Ba₃ZrRuSnO₉ in Amm2 / GGA-PBEsol (remark: doubtful: it includes the strain energy of another functional's geometry) / formation enthalpy -2.5 eV per atom
La₂Cl₃I₃ in Amm2 / r2SCAN+D4 (remark: doubtful: it includes the strain energy of another functional's geometry) / formation enthalpy -2.4 eV per atom
Pb2CGe in P3m1 / LDA / formation enthalpy 1.1 eV per atom
AlGa₃N₄ in Cm / LDA / formation enthalpy -1.0 eV per atom
sodium metatantalate in R3c / MACE-MPA-0+D3(BJ) (machine-learned potential) / formation enthalpy -2.9 eV per atom; vs experiment: NaTaO3 (orthorhombic perovskite, Pnma): formation enthalpy = -1378 kJ/mol (powder, 298 K, oxide melt solution calorimetry with thermochemical cycle)
CaC2-III in C2/m / PET-MAD-S 1.6 (machine-learned potential) / formation enthalpy -0.2 eV per atom; vs experiment: CaC2 (I4/mmm): formation enthalpy = -59.83 kJ/mol, or -0.2067 eV/atom
InGaScAs₃ in P3m1 / WC (remark: doubtful: it includes the strain energy of another functional's geometry) / formation enthalpy -0.4 eV per atom
Pb₂BiTaO₆ in P4/mmm / GGA-PBEsol / formation enthalpy -1.5 eV per atom